DFT results

Formula & Space group & Method & Result & experimental value \\
\hline
strontium zirconium tin oxide Sr₂ZrSnO₆ & #123 & SevenNet-l3i5 (machine-learned potential) & shear modulus (VRH average) 86.01 GPa; VRH-averaged elastic modulus E 216.7 GPa; elastic constant C11 262.3 GPa; elastic constant C12 117.2 GPa; elastic constant C13 75.57 GPa; elastic constant C33 291.6 GPa & - \\
MgCuO2 & Ama2 & MACE-MPA-0 (machine-learned potential) & shear modulus (VRH average) 20.96 GPa; VRH-averaged elastic modulus E 59.10 GPa & - \\
Si (silicon) & - & SevenNet-0 (machine-learned potential) & shear modulus (VRH average) 51.11 GPa; VRH-averaged elastic modulus E 130.6 GPa; elastic constant C11 154.6 GPa; elastic constant C12 69.73 GPa; elastic constant C44 57.88 GPa; Poisson's ratio (Voigt–Reuss–Hill average) 0.278 & shear modulus = 66.5 GPa, Young's modulus = 165 GPa (bulk), C11 = 167.4 GPa (diamond structure, elastic wave velocity), C12 = 64 GPa (cubic, single crystal, 298 K), C44 = 79.5 GPa (diamond cubic, single crystal, 300 K, picosecond acoustics phonon imaging), Poisson's ratio = 0.28 (cubic) \\
Ta5NbN3 & Cm & PET-MAD-S 1.6 (machine-learned potential) & shear modulus (VRH average) 109.1 GPa; VRH-averaged elastic modulus E 284.1 GPa; Poisson's ratio (Voigt–Reuss–Hill average) 0.302; polycrystalline longitudinal sound velocity 5.179 km/s; transverse wave speed cT in a polycrystalline solid 2.758 km/s; θD^el 386.5 K & - \\
GeHfN2 & R-3m & DFT (PBE) & shear modulus (VRH average) 97.00 GPa; VRH-averaged elastic modulus E 241.7 GPa; elastic constant C11 312.4 GPa; elastic constant C12 77.21 GPa; elastic constant C13 79.73 GPa & - \\
zinc-blende GeSi & - & PET-OMat-S (machine-learned potential) & shear modulus (VRH average) 53.24 GPa; VRH-averaged elastic modulus E 128.3 GPa; energy relative to the R3 phase -1.77 meV atom⁻¹ & - \\
pyrochlore lutetium titanate & #227 & MACE-MPA-0 (machine-learned potential) & shear modulus (VRH average) 100.0 GPa; VRH-averaged elastic modulus E 256.7 GPa; elastic constant C11 358.4 GPa; elastic constant C12 116.8 GPa; elastic constant C44 88.14 GPa; Poisson's ratio (Voigt–Reuss–Hill average) 0.283 & - \\
h-magnesia & #194 & PBE+D3(BJ) & shear modulus (VRH average) 62.01 GPa; VRH-averaged elastic modulus E 160.7 GPa; total energy with respect to the NaCl-type structure 81.69 meV atom⁻¹ & MgO (Fm-3m): shear modulus = 129 GPa, Young's modulus = 310 GPa (ceramic, 298 K) \\
cadmium zinc oxide CdZnO₂ & #26 & WC & shear modulus (VRH average) 19.71 GPa; VRH-averaged elastic modulus E 56.41 GPa; Poisson's ratio (Voigt–Reuss–Hill average) 0.431; polycrystalline longitudinal sound velocity 5.042 km/s; transverse wave speed cT in a polycrystalline solid 1.759 km/s; θD^el 249.0 K & - \\
magnesium cadmium mercury selenide MgCdHgSe₃ & #156 & DFT (r2SCAN) & shear modulus (VRH average) 15.10 GPa; VRH-averaged elastic modulus E 41.17 GPa; elastic constant C11 76.00 GPa; elastic constant C12 40.72 GPa; elastic constant C13 35.20 GPa & - \\
SiSn & P63/mmc & SevenNet-l3i5 (machine-learned potential) & shear modulus (VRH average) 12.42 GPa; VRH-averaged elastic modulus E 34.42 GPa; energy relative to the Pmma phase 296.6 meV atom⁻¹; Poisson's ratio (Voigt–Reuss–Hill average) 0.386; polycrystalline longitudinal sound velocity 3.555 km/s; transverse wave speed cT in a polycrystalline solid 1.534 km/s & - \\
MnFe2Co & P-6m2 & MEAM (force field) & shear modulus (VRH average) 52.04 GPa; VRH-averaged elastic modulus E 142.2 GPa; elastic constant C11 249.4 GPa; elastic constant C12 146.3 GPa; elastic constant C13 127.6 GPa; elastic constant C33 296.7 GPa & - \\